| Compound | Symmetry | Case | Functional | Remark | Result | experiment |
|---|---|---|---|---|---|---|
| tetragonal Pd5SnP | #123 | indium substitutional on tin, 1 in every 4 substituted | HSE06 | - | mean density of states in a window of roughly ±0.4 eV centred on EF 0.280 states/eV per atom | - |
| monoclinic PuPt5 | #8 | - | PBEsol | - | mean density of states in a window of roughly ±0.4 eV centred on EF 1.710 states/eV per atom; highest spin magnetic moment among all atomic sites 4.412 μB | - |
| rhombohedral Sr2Pt6BP | #166 | - | HSE06 | - | mean density of states in a window of roughly ±0.4 eV centred on EF 0.280 states/eV per atom | - |
| L12 TiAl3 | #221 | iron substitutional on titanium, 1 in every 8 substituted | r2SCAN | - | mean density of states in a window of roughly ±0.4 eV centred on EF 0.489 states/eV per atom; near-EF spin polarization -7.47 %; cell spin magnetic moment 3.345 μB; highest spin magnetic moment among all atomic sites 2.671 μB | - |
| tetragonal Ti3MoRuCo | #99 | neutral cobalt on the ruthenium site, 24-atom supercell | HSEsol | - | mean density of states in a window of roughly ±0.4 eV centred on EF 0.534 states/eV per atom | - |
| orthorhombic Mg7InCu2Ga2 | #24 | far configuration | r2SCAN | - | mean density of states in a window of roughly ±0.4 eV centred on EF 0.348 states/eV per atom | - |
| monoclinic ordered In0.75Ga0.25Sb | #5 | neutral missing antimony atom (site 2 of 2), 24-atom supercell | HSE06 | - | mean density of states in a window of roughly ±0.4 eV centred on EF 0.361 states/eV per atom | - |
| tetragonal RuRh2Pt | #139 | - | HSE06 | - | mean density of states in a window of roughly ±0.4 eV centred on EF 0.848 states/eV per atom | - |
| triclinic AgCuS6 | #2 | - | HSE12s | - | mean density of states in a window of roughly ±0.4 eV centred on EF 0.248 states/eV per atom | - |
| cubic Co2FeSi | #225 | - | HSEsol | - | mean density of states in a window of roughly ±0.4 eV centred on EF 0.112 states/eV per atom; near-EF spin polarization 99.89 %; highest spin magnetic moment among all atomic sites 3.295 μB | ordered moment 2.6 μB (L2_1 full Heusler, for Fe, 300 K, XMCD at L2) |
| trigonal Ta2N | #162 | gallium substitutional on tantalum, Ga doping level: 5.56% | HSE06 | - | mean density of states in a window of roughly ±0.4 eV centred on EF 0.265 states/eV per atom | - |
| hexagonal Zr5Pb3 | #193 | hafnium substitutional on zirconium (8-fold site), 1 in every 20 substituted | HSE06 | - | mean density of states in a window of roughly ±0.4 eV centred on EF 0.472 states/eV per atom | - |
| L12 TiCo3 | Pm-3m | - | PBEsol | - | mean density of states in a window of roughly ±0.4 eV centred on EF 1.354 states/eV per atom | - |
| MnFe7 | I4/mmm | Cd substituting for Mn, 1 in 4 | r2SCAN | - | mean density of states in a window of roughly ±0.4 eV centred on EF 0.763 states/eV per atom; near-EF spin polarization -57.92 %; cell spin magnetic moment 84.49 μB; highest spin magnetic moment among all atomic sites 3.457 μB | - |
| cubic NbWMn4 | #216 | zirconium substitutional on tungsten, 1 in every 4 substituted | PBEsol | - | mean density of states in a window of roughly ±0.4 eV centred on EF 1.437 states/eV per atom; near-EF spin polarization 1.07 %; highest spin magnetic moment among all atomic sites 0.292 μB | - |
| rhombohedral Ca3TaO6 | #148 | neutral missing tantalum atom (site 2 of 2), 40-atom supercell | r2SCAN | - | mean density of states in a window of roughly ±0.4 eV centred on EF 0.096 states/eV per atom | - |
| hexagonal Y2Co12P7 | #174 | tantalum substitutional on yttrium (15-fold site), 1 in every 4 substituted | r2SCAN | - | mean density of states in a window of roughly ±0.4 eV centred on EF 0.425 states/eV per atom; near-EF spin polarization 13.05 %; highest spin magnetic moment among all atomic sites 1.501 μB | - |
| hexagonal TaCrGaC | #187 | neutral missing chromium atom, 32-atom supercell | PBEsol | - | mean density of states in a window of roughly ±0.4 eV centred on EF 0.559 states/eV per atom; cell spin magnetic moment 0.000 μB; highest spin magnetic moment among all atomic sites 0.000 μB | - |
| rhombohedral Mg2HfCu9 | #166 | - | PBEsol | - | mean density of states in a window of roughly ±0.4 eV centred on EF 0.492 states/eV per atom | - |
| hexagonal TiIr3 | #194 | niobium substitutional on titanium, 1 in every 6 substituted | HSE12s | - | mean density of states in a window of roughly ±0.4 eV centred on EF 0.494 states/eV per atom | - |
| cubic BaAgSi | #198 | - | LDA | - | mean density of states in a window of roughly ±0.4 eV centred on EF 0.510 states/eV per atom | - |
| tetragonal Ba2ScPd4Sb3 | #115 | neutral missing barium atom, 30-atom supercell | PBEsol | - | mean density of states in a window of roughly ±0.4 eV centred on EF 0.570 states/eV per atom | - |
| Ta7Nb7V7C12P2 | R3 | far pair | HSE12s+SOC | - | mean density of states in a window of roughly ±0.4 eV centred on EF 0.380 states/eV per atom | - |
| monoclinic Ba3Au2In7 | #12 | neutral missing barium atom (16-fold site), 36-atom supercell | r2SCAN | - | mean density of states in a window of roughly ±0.4 eV centred on EF 0.455 states/eV per atom | - |
| cubic Tl2VF6 | #225 | - | r2SCAN | doubtful: the run may have ended in a false, metastable or unconverged electronic or spin state | mean density of states in a window of roughly ±0.4 eV centred on EF 0.462 states/eV per atom | - |
| monoclinic Sn3Ge3Si | #8 | nitrogen substitutional on germanium (site 3 of 6), N doping level: 8.33% | optB88-vdW | - | mean density of states in a window of roughly ±0.4 eV centred on EF 0.198 states/eV per atom | - |
| monoclinic Hf2WAl2Ga | #12 | - | PBEsol | - | mean density of states in a window of roughly ±0.4 eV centred on EF 0.602 states/eV per atom; G_VRH 96.30 GPa; isotropic Young's modulus in the Voigt–Reuss–Hill (VRH) scheme 239.0 GPa; maximum zone-centre vibrational frequency of the computational cell 463.2 cm⁻¹; mixing enthalpy with respect to R-3m Hf2WAl3 and R-3m Hf2WGa3 -10.18 meV/atom; VRH Poisson's ratio 0.241 | - |
| Mg2Pd3Sn2 | R3m | Cd substituting for Pd (site 2 of 3), 1 in 12 | HSE06 | - | mean density of states in a window of roughly ±0.4 eV centred on EF 0.320 states/eV per atom | - |
| orthorhombic SrCa2In2Ge | #63 | - | rev-vdW-DF2 | - | mean density of states in a window of roughly ±0.4 eV centred on EF 0.508 states/eV per atom | - |
| monoclinic ScTe2 | #12 | indium substitutional on scandium, 1 in every 10 substituted | r2SCAN | doubtful: the cells may differ in a second way, such as a distortion that only some of them made, so their differences needn't come from the stated change | mean density of states in a window of roughly ±0.4 eV centred on EF 0.169 states/eV per atom | - |
| rhombohedral Sc4Ir2In | #166 | platinum substitutional on iridium, 1 in every 8 substituted | HSE06 | - | mean density of states in a window of roughly ±0.4 eV centred on EF 0.414 states/eV per atom | - |
| hexagonal NbMoSe2Te2 | #187 | antimony substitutional on niobium, 1 in every 4 substituted | r2SCAN | - | mean density of states in a window of roughly ±0.4 eV centred on EF 0.425 states/eV per atom | - |